Compound & Space group & Theory & Result & expt. \\
\hline
triclinic K$_{6}$F$_{7}$ & P$\bar{1}$, No. 2 & HSE06 & calculated energy gap 3.21 eV & - \\
monoclinic TcO$_{3}$F & P2$_{1}$/c, No. 14 & HSE06 & calculated E$_{g}$^dir 3.98 eV & - \\
β-BeLi$_{2}$SiO$_{4}$ & - & the RPA on the volume (on PBEsol's orbitals) & RPA equilibrium volume 8.84 Å3/atom & volume 8.88 Å³/atom (diffraction) \\
cubic Be$_{2}$K$_{2}$O$_{3}$ & I2$_{1}$3, No. 199 & HSE06 & calculated E$_{g}$^dir 4.29 eV; crystallographic density D$_{x}$ 2.24 g/cm^3; energy above the convex hull of competing phases 78 meV/atom & - \\